[rVV10] CeRu4Sb12 (#204): volume = 25.1 Å3/atom
[optB88-vdW] Na2Zn3(SeO3)4 (#15): volume = 14.3 Å3/atom; vs experiment: volume = 14.16 Å³/atom (293 K, diffraction)
[PET-MAD (a learned potential that was trained on r²SCAN), at its own relaxed structure and not DFT's] α-MoO3 (#62): volume = 12.8 Å3/atom; vs experiment: volume = 12.69 Å³/atom (diffraction)
[B3LYP] Ca2CuO3 (#71): volume = 12.8 Å3/atom; vs experiment: volume = 12.56 Å³/atom (diffraction)
[r²SCAN0] bromellite (BeO): volume = 6.7 Å3/atom; vs experiment: volume = 6.90 Å³/atom (diffraction)
[OFR2] Mn5Si3-type Zr5Si3 (#193): volume = 19.1 Å3/atom; vs experiment: volume = 18.71 Å³/atom (diffraction)
[PBE0] ReB4 (P63/mmc): volume = 7.9 Å3/atom
[PBEsol] NiCO3 (R-3c): volume = 8.8 Å3/atom; vs experiment: volume = 8.98 Å³/atom (diffraction)
[revPBE+D3] In4(P2S6)3 (#14): volume = 21.2 Å3/atom; vs experiment: volume = 22.39 Å³/atom (diffraction)
[PBEsol] Hg3AsS4Br (#186): volume = 24.8 Å3/atom
[PBE+D3] marcasite-type RuP2 (#58): volume = 14.3 Å3/atom; vs experiment: volume = 14.42 Å³/atom (diffraction)
[revPBE+D3] L12 ErPt3: volume = 16.4 Å3/atom; vs experiment: volume = 16.63 Å³/atom (diffraction)